Simulation summary

compound & space group & case & observed & theory & remark & result \\
\hline
AgCu$_2$Al & I-4m2 & - & - & r2SCAN meta-GGA & - & formation energy per atom -0.1 eV per atom \\
Hf$_2$In$_2$N & R-3m & - & - & TM & - & formation energy per atom -0.9 eV per atom \\
NbNi & P2$_1$/m & - & - & HSE06 hybrid DFT & - & average DOS within approximately ±0.2 eV of the Fermi level 0.743 states/eV per atom; Fermi velocity averaged over the Fermi surface 4.127 10⁵ m/s \\
Au$_3$Zn & Cmmm & on the lattice of Au3Ag & - & r2SCAN meta-GGA & doubtful & Fermi velocity averaged over the Fermi surface 11.27 10⁵ m/s \\
SnBi$_4$S$_7$ & P-3m1 & -2.4% uniaxial strain along [11-20] & - & DFT-LDA & - & calculated E$_g$ 0.5 eV \\
HfZrSi$_2$O$_8$ & I-4 & +1.2% biaxial strain in the (001) plane & unstrained HfZrSi2O8 (alloy, I41/amd): highest zone-centre phonon 1014 cm⁻¹ (Raman spectroscopy) & r2SCAN meta-GGA & without LO-TO splitting & top zone-centre optical mode 871 1/cm \\
PtGa$_2$S$_4$ & C2/m & - & - & BEEF-vdW & doubtful: a missing or small moment may come from starting with too little spin, or none & average DOS within approximately ±0.4 eV of the Fermi level 0.459 states/eV per atom \\
NiCu$_3$Ag$_2$ & P-3m1 & - & - & EAM (force field) & - & Voigt–Reuss–Hill shear modulus 30.87 GPa; E$_{Hill}$ 85.02 GPa; C11 161.6 GPa; C12 89.28 GPa; C13 84.25 GPa; C33 200.9 GPa \\
Sc5InN6 & P-3m1 & - & - & DFT (PBEsol) & - & V/N 11 Å3/atom \\
YIn$_2$Al & P4/mmm & - & - & PET-OMAD-S (machine-learned potential) & - & formation energy per atom -0.4 eV per atom \\
BiLi$_2$Rb & R3m, No. 160 & - & - & HSE06 hybrid DFT & doubtful & calculated E$_g$ 0.5 eV \\
A15 Cr$_3$Pt & - & - & - & PET-MAD-S 1.6 (machine-learned potential) & - & lowest optical phonon frequency at Γ (imaginary shown as negative) 36.21 1/cm \\
NbCu$_5$ & F-43m & - & - & r2SCAN meta-GGA & doubtful & intrinsic resistivity at 300 K 70 uOhm cm \\
paramontroseite VO$_2$ & - & +2.4% biaxial strain in the (010) plane & - & optB86b-vdW+SOC & - & magnetization M 0.3 μB per atom \\
Al$_3$SbSe$_2$ & Immm & at 0.5 GPa & - & MS0 & - & calculated E$_g$ 0.0 eV \\
B$_2$CSe & I-42d & on the lattice of B2CS & - & HSE06 hybrid DFT & - & calculated E$_g$ 1.5 eV \\
Hg$_3$Te$_2$Cl$_2$ & I2$_1$3 & - & - & r²SCAN+D3(BJ) & - & formation energy per atom -0.5 eV per atom \\
MnAl & Pm-3m & +1% biaxial strain in the (111) plane & - & TPSS & - & calculated E$_g$ 0.0 eV \\
SnSi$_2$Ge$_2$ & Cm & - & - & HSE06 hybrid DFT & - & calculated E$_g$ 0.8 eV \\
NbFe$_4$Au & F-43m & on the lattice of ZrFe4Au & - & HISS & - & calculated E$_g$ 0.0 eV \\
Cs$_2$Li$_4$BiSb & Pmm2 & - & - & r2SCAN meta-GGA & - & electron effective mass m* 0.22 mₑ \\
Ge3Al5 & Cmmm & - & - & r2SCAN meta-GGA & - & V/N 17 Å3/atom \\
AgCd$_2$InS$_4$ & I-42m & - & - & r²SCAN+D3(BJ)-ATM & without LO-TO splitting & top zone-centre optical mode 318 1/cm \\
Ru$_2$Co$_3$Ag & P4/mmm & - & - & MACE-MPA-0 (machine-learned potential) & - & Voigt–Reuss–Hill shear modulus 95.97 GPa; E$_{Hill}$ 242.7 GPa; C11 356.0 GPa; C12 78.57 GPa; C13 120.6 GPa; C33 217.5 GPa \\